Simulation summary

| crystal | space group | system | measured | functional | remark | result |
|---|---|---|---|---|---|---|
| Y3Sc2InN6 | Pmm2 | v_N^{×} center (site 4 of 6), 24-atom host supercell, chemical potentials taken from the elemental phases | - | LDA | doubtful: it includes the strain energy of another functional's geometry | formation enthalpy 2.8 eV |
| L12 VPt3 | - | W_V center, 1 in every 8 substituted | - | r2SCAN | doubtful: it includes the strain energy of another functional's geometry | energy of substitution 1.2 eV |
| AuCu3-type LaPd3 | - | (111)-oriented surface, film 9.8 angstroms in thickness | - | PBE | - | E_surf 1.1 J/m^2 |
| TaSeSI2 | - | ultrathin sheet | - | PBE0@PBE | - | theoretical band-gap energy 2.8 eV |
| high-temperature clinoenstatite (MgSiO3) | C2/c | (001)-oriented surface, film 7.4 angstroms in thickness | - | rigid-ion Morse (force field) | - | E_surf 1.6 J/m^2 |
| YLuSc2O6 | R3 | - | - | PBEsol | - | bulk modulus B0 168 GPa |
| MoB-type WB | - | - | volume = 10.27 Å³/atom (diffraction) | PBE | - | volume per atom 11 Å3/atom |
| CsKMnH6 | F-43m | - | - | HSE06 | - | theoretical maximum gap around the Fermi energy 4.169 eV; theoretical energy of the lowest unoccupied state relative to the highest occupied state 4.169 eV; largest atomic spin magnetic moment 3.252 μ_B |
| InAl2BSb4 | R3m | (11-20) surface, 6.3 Å film | - | LDA | doubtful | average DOS within approximately ±0.2 eV of the Fermi level 0.170 states/eV per atom |
| Pd2Al3 | C2/m | Ag_Pd center, -1.5% biaxial strain in the (11-20) plane, 1/12 doping | - | PBEsol | - | average DOS within approximately ±0.4 eV of the Fermi level 0.242 states/eV per atom |
| Na4TeO5 | P-1 | - | volume = 11.88 Å³/atom (diffraction) | MACE-MPA-0 (machine-learned potential) | - | volume per atom 13 Å3/atom |
| NaLiSe | F-43m | - | - | PBE | - | volume per atom 23 Å3/atom |